According to BEEF-vdW, lanthanum copper oxytelluride (LaCuOTe) (space group P4/nmm, tetragonal) has a volume per atom of 21.1 Å³/atom.

At the G0W0@PBE level, cubic perovskite cesium lead chloride (geometry from r2SCAN plus rVV10 nonlocal correlation) shows a computed lowest direct bandgap of 3.51 eV.

At the RPBE level, calcium oxide (CaO) shows a static dielectric constant ε0 of 18.5. As measured, it has a static permittivity of 11.8 (ceramic, at 1 MHz).

According to r²SCAN+rVV10, cubic praseodymium dihydride has an a-axis length of 5.541 Å. Experiment gives it a = 5.517 Å (fcc).

At the revTPSS level, copper thiophosphate (Cu3PS4) (space group Pmn2_1, orthorhombic) shows a ΔHf of -0.16 eV per atom.

According to BEEF-vdW, with its ensemble's spread, full-Heusler Rh2MnSn has a ΔHf of -0.48 eV per atom.

According to vdW-DF-cx, matlockite-type bismuth oxybromide has a ΔHf of -1.21 eV per atom. Experiment gives it a formation enthalpy of -297 kJ/mol, or -1.03 eV/atom.

According to MACE-MPA-0 (a learned potential that was trained on PBE), at its own relaxed structure and not DFT's, C40 vanadium disilicide has a volume per atom of 12.6 Å³/atom. When it is measured, the volume is 12.82 Å³/atom (diffraction).

At the PBE level, rock-salt lanthanum nitride (space group Fm-3m, cubic) shows a ΔHf of -1.27 eV per atom. In the lab, it shows a formation enthalpy of -72 kcal/mol, or -1.56 eV/atom (298 K).

At the LDA level, La2Zr2O7 (space group Fd-3m) shows an a-axis length of 10.654 Å. Measurements on it find a = 10.793 Å (298 K).

According to HSE06 with spin-orbit coupling, SrMg3SiN4 (space group I4_1/a, tetragonal) (structure from r2SCAN relaxation) has a computed VBM–CBM gap of 3.76 eV. In the lab, it shows an optical gap of 3.9 eV (tetragonal, UCr4C4-type).

According to PET-OMat (a learned potential that was trained on PBE), at its own relaxed structure and not DFT's, triuranium silicide (U3Si) (space group I4/mcm, tetragonal) has a ΔHf of -0.26 eV per atom. As measured, it has a formation enthalpy of -22 kcal/mol (298 K).

According to optB86b-vdW, CsLu7S11 (space group Cmce) has a volume per atom of 24.6 Å³/atom. Experiment gives it a volume of 25.13 Å³/atom (293 K, diffraction).

According to BLYP, chalcopyrite AgFeSe2 (space group I-42d, tetragonal) has a volume per atom of 25.8 Å³/atom.

According to PBE, rock-salt NaF (space group Fm-3m) (remark: of the electrons alone, at long wavelengths) has a refraction index of 1.36 and a Δn of 0.000. Experiment gives it a refractive index of 1.32 (average index).

According to PBE+U, brannerite-type magnesium metavanadate (remark: it relaxed far from the starting structure) has a volume per atom of 13.8 Å³/atom. When MgV2O6 (C2/m) is measured, the volume is 11.28 Å³/atom (diffraction).

At the PBE level, β-iron monoboride shows a volume per atom of 8.0 Å³/atom. When FeB (Pnma) is measured, the volume is 8.23 Å³/atom (300 K, diffraction).

At the r²SCAN+rVV10 level, Ti4Ni2O (space group Fd-3m, cubic) shows a shear modulus (isotropic average) of 103 GPa, an E_iso of 258 GPa, an effective isotropic Poisson ratio of 0.257, an elastic stiffness c11 of 310 GPa, an elastic stiffness c12 of 110 GPa and an elastic stiffness c13 of 110 GPa. In the lab, Ti4Ni2O (phase not stated) shows a Young's modulus of 261.9 GPa (reaction phase in brazed joint, nanoindentation).

According to BEEF-vdW, alpha-Zn3P2 (space group P42/nmc) has a ΔHf of -0.21 eV per atom. Experimentally, Zn3P2 (P42/nmc) has a formation enthalpy of -159.1 kJ/mol (298 K).

According to BLYP, monoclinic gallium(III) sulfide has a highest phonon frequency as q → 0 including the nonanalytic term of 390 cm-1. As measured, Ga2S3 (γ, F-43m) has a zone-centre LO phonon of 10.8 THz (298 K, infrared reflectivity).

At the PBE+D3 level, lithium tungstate-I shows a volume per atom of 13.6 Å³/atom. When it is measured, the volume is 13.61 Å³/atom (diffraction).

According to r²SCAN+D3, paramelaconite (Cu4O3) has a ΔHf of -0.62 eV per atom.

According to r2SCAN, Bi2O2Se (space group I4/mmm) (on the r2SCAN+rVV10 structure) has a high-frequency dielectric constant of 11.0. In experiments on Bi2O2Se (I4/mmm), the electronic permittivity is 13.3 (single crystal, in the basal plane, infrared reflectivity fit).

According to SCAN, chalcopyrite CuAlS2 (space group I-42d) has a volume per atom of 18.2 Å³/atom. In the lab, it shows a volume of 18.38 Å³/atom (diffraction).

According to MS2, cotunnite-type stannous chloride has an a-axis length of 7.772 Å, a lattice parameter b of 4.406 Å and a lattice parameter c of 9.385 Å. In experiments on it, a = 7.793, b = 4.43, c = 9.207 Å (diffraction, on the paper's own axes).

According to r²SCAN0, zinc-blende mercury selenide (space group F-43m, cubic) has a computed VBM–CBM gap of 0.53 eV. Experiment gives it a band gap of 0.0 eV (zero-gap material).

At the vdW-DF-cx level, rock-salt SrS (space group Fm-3m) shows a ΔHf of -2.28 eV per atom. Experiment gives it a formation enthalpy of -108.1 kcal/mol, or -2.344 eV/atom (NaCl type).

According to r²SCAN0, inverse spinel nickel ferrite (space group Imma, orthorhombic) has a computed lowest direct bandgap of 4.65 eV.

According to PBE+D3, foordite tin niobate has a computed VBM–CBM gap of 1.85 eV. Measurements on it find an optical gap of 2.33 eV (roughly, with about 2.45 eV in most powders from a flux, at an unstated temperature, by diffuse reflectance).

According to r2SCAN, W (space group Im-3m) has a cohesion energy of 7.97 eV per atom. As measured, it has a cohesive energy of 851 kJ/mol (sublimation enthalpy).

At the r²SCAN0 level, perovskite erbium orthoferrite (remark: 4f levels left out) shows a computed lowest direct bandgap of 5.16 eV. Measurements on ErFeO3 (Pnma) find a band gap of 2.1 eV (nanostructure).

At the PBE level, Ba3MgTa2O9 (space group P-3m1) (remark: of the electrons alone, at long wavelengths) shows a refraction index of 2.14 and a Δn of 0.0280.